formula; space group; system; functional; V/N [Å3/atom]; measured
orthorhombic V3C; Cmcm, orthorhombic; -; PET-OMat-S (machine-learned potential); 11; -
GaAl3BN5; R3m; -; DFT-PBEsol; 10; -
orthorhombic Ta2NaKO6; Amm2, orthorhombic; -; PET-OMat-S (machine-learned potential); 13; -
triclinic C6H6N4O2; P-1, triclinic; +1% biaxial strain in the (100) plane; SevenNet-0+D3(BJ) (machine-learned potential); 9; unstrained C6H6N4O2 (P-1): volume 9.31 Å³/atom (153 K, diffraction)
cubic SnCu4Pd; F-43m, cubic; -; DFT-PBEsol; 14; -
rhombohedral cadmium sulfide (CdS); R3m, rhombohedral; -; PET-OMat-S+D3(BJ) (machine-learned potential); 25; CdS (F-43m): volume 24.81 Å³/atom (diffraction)
tetragonal HfLi4S4; I-42m, tetragonal; -; WC; 22; -
Pd2PtGa2; C2; -; DFT-r2SCAN; 16; -
trigonal HfTa2Ge3C6; P3m1, trigonal; -; DFT-r2SCAN; 13; -
tetragonal YNbO4; I41/a; at 3 GPa; DFT-PBEsol; 12; YNbO4 (C2/c) at ambient pressure: volume 12.22 Å³/atom (diffraction)
orthorhombic Pt6MnCd5; Immm, orthorhombic; -; DFT-PBEsol; 16; -
rhombohedral Zn3CdSe2Te2; R3m, rhombohedral; -; DFT-HSE06; 27; -
HgGa4As4S; R3m; -; DFT-PBEsol; 23; -
rhombohedral Al5Ga2P7; R3m, rhombohedral; +1% uniaxial strain along [11-20]; DFT-r2SCAN; 21; -
Ta3NbO6; P-1; +1.2% uniaxial strain along [100]; DFT-r2SCAN; 14; -
K4Sn4As2BiSb; I4mm; -; r2SCAN+SOC; 36; -
Cu4Zr2Te5S; Cm; -; DFT-r2SCAN; 25; -
tetragonal ScNa2H5; P4/mmm, tetragonal; -; SCAN; 16; -
monoclinic germanium tetrafluoride (GeF4); C2/c, monoclinic; -; HSE06+D3; 16; GeF4 (I-43m): volume 16.50 Å³/atom (diffraction)
tetragonal AlMn3Cr2; P4/mmm, tetragonal; at 10 GPa; rMS-RPBEl; 11; -
orthorhombic GaKOS; Pmm2, orthorhombic; -; DFT (LDA); 20; -
Cs3VTe4; I-43m; -; r2SCAN+D3(BJ)-ATM; 46; -
hexagonal GaMnHfC; P-6m2, hexagonal; no spin; DFT-r2SCAN; 13; -
trigonal InSiS3; P-31m, trigonal; +3% uniaxial strain along [1-100]; HSE06+D3; 23; -
Mg2Cd3SSe4; Imm2; -; PET-MAD-S 1.6+D3(BJ) (machine-learned potential); 27; -
trigonal Zn2Au2LaCd; P-3m1, trigonal; +0.75% uniaxial strain along [11-20]; DFT-r2SCAN; 21; -
rhombohedral AgLi2AsI6; R-3, rhombohedral; -; SevenNet-l3i5 (machine-learned potential); 33; -
tetragonal GeSiO4; I41md, tetragonal; +1.5% biaxial strain in the (001) plane; BEEF-vdW; 9; -
MgLa2C2; I4/mmm; -; DFT-r2SCAN; 22; -
rhombohedral YNa2KCl6; R3, rhombohedral; +3% biaxial strain in the (0001) plane; DFT-HSE06; 30; -
NbIrAgAl; P42/mmc; -; OFR2; 16; -
cubic RuMg2H6; Fm-3m, cubic; at 12 GPa; WC; 7; -